Calculated properties

* Al₂Ni₂Ge (#164): HSE06 (remark: without LO-TO splitting) highest-frequency Γ mode without LO–TO splitting 369 cm-1
* GaCr (#198): HSE06 (remark: not the ground state; doubtful; without LO-TO splitting) highest-frequency Γ mode without LO–TO splitting 322 cm-1
* 2H-NbS2 (P63/mmc), +2% uniaxial strain along [11-20]: HSE06+D3(BJ) (remark: without LO-TO splitting) highest-frequency Γ mode without LO–TO splitting 433 cm-1 [lab value: unstrained NbS2 (3-layer polytype, R3m): highest zone-centre phonon 450 cm⁻¹ (Raman spectroscopy)]
* PbGe₃ (#122): PET-OMAD-S (machine-learned potential) (remark: without LO-TO splitting) highest-frequency Γ mode without LO–TO splitting 256 cm-1
* Ti3Os (Immm): GGA-PBEsol (remark: without LO-TO splitting) highest-frequency Γ mode without LO–TO splitting 291 cm-1
* AlGa₅PSb₅ (#156): PET-OMat-S (machine-learned potential) (remark: without LO-TO splitting) highest-frequency Γ mode without LO–TO splitting 322 cm-1
* Al₃Rh₂Nb (#123), biaxially strained by -2% in the (001) plane: HSE06 (remark: without LO-TO splitting) highest-frequency Γ mode without LO–TO splitting 413 cm-1
* Ga₂Nb₃ (#127): r²SCAN (remark: without LO-TO splitting) highest-frequency Γ mode without LO–TO splitting 317 cm-1